Calculated properties

crystal; space group; theory; net magnetization [Bohr magnetons per atom]; lab value
monoclinic AlMn2Sb; #4; GGA-PBE; 1.05; -
EuTiO3; I4/mcm; HSEsol; 1.40; saturation moment per atom = 1.386 μB (powder, in a saturating field, 1.3 K, saturation magnetisation above 1.4 T)
tetragonal Ag2F8MnTi; #82; r²SCAN; 0.42; -
FeSi-type MnSi; -; PBE+D2; 0.49; saturation moment per atom = 0.2 μB (magnetization measurement)